{"compound": "theta-Al2O3", "method": "BLYP", "theoretical minimum direct band gap [eV]": 5.282, "lab value": "Al2O3 (α, R-3c): band gap = 8.8 eV (direct)"}
{"compound": "CuGaSeTe", "space_group": "Cc", "method": "TASK", "theoretical minimum direct band gap [eV]": 1.097, "lab value": "CuGaSeTe (I-42d): band gap = 1.5 eV (film, optical transmittance and reflectance)"}